Task: estimate the r²SCAN's bands fitted to HSE06's (with spin-orbit coupling) result for antiperovskite Ca3BiN in Pm-3m.
Answer: E_g used (HSE06+SOC) 0.63 eV

Q: What does r²SCANh give for Ba(SCN)Cl in P21/m?
A: The formation energy is -1.3 eV/atom.

Task: estimate the r²SCAN+U result for MnWO4 in P2/c.
Answer: maximum on-site magnetic moment 4.18 Bohr magnetons, magnetization 0.00 T and energy of the lowest non-ferromagnetic order relative to the ferromagnetic state -6 meV per magnetic atom
As measured, it has an ordered moment of 4.5 μB (wolframite, monoclinic P2/c, for Mn, 9 K, neutron diffraction).

Q: What does r²SCAN with independent particles and G0W0's gap, at long wavelengths give for Tl3F5 in Pnma (gap: G0W0, wavelength: 589, thickness: 500)?
A: The index of refraction n(λ → ∞) at the independent-particle level is 1.786 and the long-wavelength birefringence in the independent-particle approximation is 0.010.

Q: What does r2SCAN give for D019 Mn3Sn?
A: The volume per atom is 16 Å³ per atom.
As measured, it has a volume of 15.77 Å³/atom (diffraction).

Task: estimate the AMSET without the carriers' screening of phonons (r²SCAN's bands fitted to HSE06's, with spin-orbit coupling) result for Al2CS in I-42d.
Answer: Fröhlich scattering fraction for electrons in the impurity-free crystal at 900 K 97 %, AMSET peak σS² along the most favourable axis divided by σS² along the least favourable axis at equal n-type doping and 900 K 1.1, AMSET-calculated best-axis power factor (PF) at 900 K, maximized over electron concentration 13.2 μW/(cm K²), electron conductivity σ_n at 900 K (10¹⁹ electrons/cm³, AMSET) 48 S/cm and μ_n from AMSET at 900 K and 10¹⁹ electrons/cm³ 30 cm²/Vs

Task: estimate the r²SCANh result for Ti2SnO6 in Pnnm.
Answer: magnetic moment 0.0 μ_B/atom

Q: What does r2SCAN give for TiMnGa2 in P4/mmm?
A: The formation energy is -0.4 eV/atom.

Q: What does r²SCAN+U give for SrLaFeSnO6 in Pc (remark: without LO-TO splitting)?
A: The highest Γ-point phonon frequency is 702 cm⁻¹.

Task: estimate the r²SCAN, from the optical spectrum result for Mn2Fe3Pb in I41/amd.
Answer: free-carrier plasma energy 4.81 eV

Q: What does a fit to the RPA's screening (on r²SCAN's bands) give for LaSnSbO6 in P312?
A: The screening parameter μ is 1.40 Å⁻¹.

Q: What does r²SCAN+rVV10 give for La2Rh3Bi2 in I213?
A: The ρ is 9.84 g/cm^3, the ΔE vs. competing phases is -9 meV/atom, the cohesion energy is 5.20 eV/atom and the density of states at the Fermi energy is 0.41 per eV per atom.

Q: What does r²SCAN, for one domain at 0 K give for Ag2O3 in Fdd2?
A: The absolute value of the piezoelectric charge constant d_33 along the c axis is 2.2 pC/N.

Task: estimate the r²SCAN+rVV10 result for CdGe2O5 in P-1.
Answer: modulus of elasticity in shear 68 GPa and Young's modulus (Y) 177 GPa

Q: What does HSE06 give for MgNiGe2O6 in R3?
A: The magnetic moment is 0.0 μ_B/atom.

Task: estimate the r2SCAN result for LaSiO3F in P-62c.
Answer: modulus of elasticity in shear 47 GPa and Young's modulus (Y) 124 GPa

Q: What does at 0 K, r²SCAN+rVV10 give for ordered HfSe0.5S2.5 in Pm?
A: The maximum clamped Pockels coefficient r^S is 9.15 pm/V, the maximum clamped electro-optic figure of merit n³r is 231.4 pm/V and the clamped n³r/ε in the optimal direction (ε parallel to the applied field) is 21.55 pm/V.

Q: What does r2SCAN give for VW7 in P4/mmm?
A: The computed bandgap is 0.0 eV.

Q: What does r²SCAN+rVV10 give for RbLaSi(CN2)4 in I-4?
A: The modulus of elasticity in shear is 14 GPa and the Young's modulus (Y) is 36 GPa.

Task: estimate the HSE06 result for alpha-La2WO6.
Answer: computed min. direct gap 4.36 eV

Q: What does r2SCAN give for a Hf2IrGe(111) slab in P21/m?
A: The work function Φ is 4.2 eV.

Task: estimate the r2SCAN result for Y4BTe3 in Cmmm.
Answer: modulus of elasticity in shear 41 GPa and Young's modulus (Y) 103 GPa

Task: estimate the HSE06 result for BaRh2Si9 in C2/c (remark: k-mesh untested).
Answer: a-axis lattice thermal conductivity at room temperature (BTE, HSE06) 6.72 W/(m K), κ_L along b at room temperature (BTE, HSE06) 4.03 W/(m K), component of the lattice thermal conductivity tensor along c at room temperature (DFT-HSE06, BTE) 7.35 W/(m K), mean lattice contribution to the thermal conductivity at room temperature with all elements monoisotopic (Boltzmann equation, HSE06) 6.08 W/(m K) and highest principal lattice thermal conductivity at room temperature from the Peierls–Boltzmann equation with the HSE06 hybrid functional 7.46 W/(m K)

Q: What does r2SCAN give for YGa3N4 in Cm?
A: The ρ is 5.66 g/cm^3, the ΔE vs. competing phases is 220 meV/atom and the cohesion energy is 4.73 eV/atom.

Q: What does r2SCAN give for a BaTi2O5(111) slab in Cmcm?
A: The specific surface energy is 0.5 J/m^2.

Task: estimate the r²SCAN+rVV10 result for LiSn2Te3 in P-3m1.
Answer: bulk modulus K 39 GPa

Q: What does r2SCAN give for a CaAg2Ga(101) slab in Pnma?
A: The specific surface energy is 0.8 J/m^2.

Task: estimate the r²SCAN+U result for Ba2La4CuPtO10 in Cmmm.
Answer: volume per atom 16 Å³ per atom

Task: estimate the r²SCAN+rVV10 with the gap of HSE06, with independent particles result for orthorhombic VO(SO4).
Answer: k (film, λ = 365 nm) 0.00 and 365 nm refractive index (RI) of the film 1.94

Q: What does r2SCAN give for BaIn2As2 in P2/m?
A: The ρ is 5.71 g/cm^3, the ΔE vs. competing phases is -21 meV/atom and the cohesion energy is 3.32 eV/atom.

Task: estimate the r2SCAN result for CN in Pnnm.
Answer: magnetic moment 0.0 μ_B/atom

Task: estimate the r²SCAN+D4 result for TiSBr in Pmmn.
Answer: maximum on-site magnetic moment 0.53 Bohr magnetons, magnetization 0.00 T, abs(P(E_F)) 0.00 % and energy of the lowest non-ferromagnetic order relative to the ferromagnetic state -16 meV per magnetic atom